Calculated properties

W3NbS8 (P-6m2); GFN1-xTB (tight binding) (remark: without LO-TO splitting); highest phonon wavenumber at q = 0 (without LO–TO splitting): 446 cm-1
trigonal ordered HfS1.5Se0.5 (No. 156); PBE+D3(BJ); atomic volume: 22.5 Å³ per atom
tetragonal PbHfO2S (No. 123), P = 9 GPa; PBE; relative change in volume ΔV/V0: -6.695 %
rhombohedral ordered Mg0.5Zn0.5S (No. 166); PBE; calculated energy gap: 1.18 eV
Sn2Pb3Ge5 (R3m); PBEsol; atomic volume: 30.4 Å³ per atom
Mo3Ag (Pm-3n); LDA; atomic volume: 15.2 Å³ per atom
K2SbNbO6 (Pmm2); PBE (remark: doubtful); directional harmonic mean hole mass ⟨1/mh*⟩⁻¹: 1.284 m0
monoclinic ordered W0.25Mo0.75SSe (No. 6), -2% isotropic strain within the (001) plane; GFN1-xTB (tight binding) (remark: doubtful: it relaxed to a cell whose proportions differ from the given one's by over 8%); atomic volume: 17.9 Å³ per atom
trigonal CaMg2PBi (No. 156), +2.4% isotropic strain within the (11-20) plane; PBEsol; atomic volume: 25.9 Å³ per atom
BC8 germanium; GFN1-xTB (tight binding); atomic volume: 22.6 Å³ per atom [lab value: Ge (Fd-3m): volume 22.64 Å³/atom (298 K, diffraction)]
monoclinic Cu2Al2SbPCl2 (No. 5), -0.8% isotropic strain within the (100) plane; PBE; longest Cu–neighbour distance in the first coordination sphere: 2.183 Å; strain perpendicular to the (100) plane: 0.846 %
hexagonal BaSnS3 (No. 194); r2SCAN; E_f: -1.26 eV atom⁻¹
cubic aluminium antimonide (No. 216); rSCAN; calculated lowest direct bandgap: 1.992 eV [lab value: smallest direct gap 2.15 eV]
tetragonal HgLi3 (No. 139); PBE (remark: doubtful); electronic density of states near the Fermi level (within about 0.2 eV): 0.430 states/eV per atom
tetragonal LuScO2Cl2 (No. 99); PBE+D3(BJ); density ρ: 5.586 g/cc; mean nearest-neighbor separation: 2.383 Å; lattice parameter a: 3.639 Å; unit-cell edge length c: 7.247 Å; average distance from the Cl site to its first coordination shell: 3.204 Å
NbTiSi4 (C2/m), -0.75% biaxial strain in the (001) plane; LDA; atomic volume: 14.0 Å³ per atom
h-boron nitride, P = 0.5 GPa; HSE06@PBE; calculated lowest direct bandgap: 4.743 eV [lab value: BN (hexagonal (layered), P63/mmc): smallest direct gap 6.42 eV (film, 300 K, photocurrent excitation spectroscopy)]
cubic Li2NdIn (No. 225); PBE (remark: not the ground state; doubtful: the average over energy may be far from the value at the Fermi level itself, and can even change the other way); electronic density of states near the Fermi level (within about 0.2 eV): 4.637 states/eV per atom; Fermi-surface average of vF: 0.361 10⁵ m/s; spin polarisation in the vicinity of the Fermi level: 89.36 %
orthorhombic GeSi2O6 (No. 21), P = 9 GPa; r2SCAN; atomic volume: 13.6 Å³ per atom
hexagonal NaNbS2 (No. 194); PBE; elastic stiffness constant C33: 137.4 GPa; elastic stiffness constant C44: 39.90 GPa
rhombohedral indium monophosphide (No. 166); PBE; density ρ: 4.533 g/cc; mean nearest-neighbor separation: 2.415 Å; lattice parameter a: 4.201 Å; unit-cell edge length c: 20.96 Å; average of the 4 shortest interatomic distances from the In site: 2.667 Å [lab value: InP (cubic, F-43m): density 4.79 g/cm³]
2H graphite (carbon), +2% isotropic strain within the (0001) plane; PBEsol; calculated energy gap: 0.00 eV [lab value: unstrained C (graphite, P63/mmc): band gap 0.0 eV (0 K)]
orthorhombic ordered PbTi0.5Hf0.5O3 (No. 25), -1% isotropic strain within the (001) plane; PBE (remark: doubtful); directional harmonic mean hole mass ⟨1/mh*⟩⁻¹: 0.476 m0
rhombohedral Pt4Pd (No. 166); PET-MAD-S 1.6 (machine-learned potential); arithmetic mean of the Voigt and Reuss shear moduli: 32.01 GPa; Hill-averaged Young's modulus: 91.27 GPa; elastic stiffness constant C11: 265.2 GPa; elastic stiffness constant C12: 183.8 GPa; elastic stiffness constant C13: 171.7 GPa; elastic stiffness constant C33: 261.1 GPa
monoclinic MnSbSe2I (No. 12), FM spin arrangement; r2SCAN0; calculated energy gap: 2.42 eV
orthorhombic ordered In0.75Al0.25Sb0.5P0.5 (No. 38); PBEsol+D3 (remark: doubtful: it includes the strain energy of another functional's geometry); E_f: -0.12 eV atom⁻¹
trigonal GeC5 (No. 156), +1.2% isotropic strain within the (0001) plane; GFN1-xTB (tight binding); electron effective mass m*: 0.91 m0
rhombohedral ordered In0.5GaAl0.5O3 (No. 146), -1.2% isotropic strain within the (0001) plane; PBE; calculated energy gap: 2.80 eV
orthorhombic MgRu6As2P2 (No. 38), +2% isotropic strain within the (001) plane; PET-MAD-S 1.6 (machine-learned potential); strain energy per atom: 10.69 meV/atom; average in-plane stress (tensile positive): 5.810 GPa
trigonal MoPt2Ni2Si4 (No. 156); MACE-MPA-0 (machine-learned potential); frequency of the lowest Γ-point optical mode (negative values denote imaginary frequencies): 40.88 cm-1
trigonal ordered Cd0.5Zn0.5S0.75Te0.25 (No. 156); PBE+D3(BJ); atomic volume: 24.2 Å³ per atom
Ni4GeSi3 (Pm), +1.5% biaxial strain in the (001) plane; PBE; electronic density of states near the Fermi level (within about 0.2 eV): 0.270 states/eV per atom; strain energy per atom: 4.881 meV/atom; average in-plane stress (tensile positive): 3.974 GPa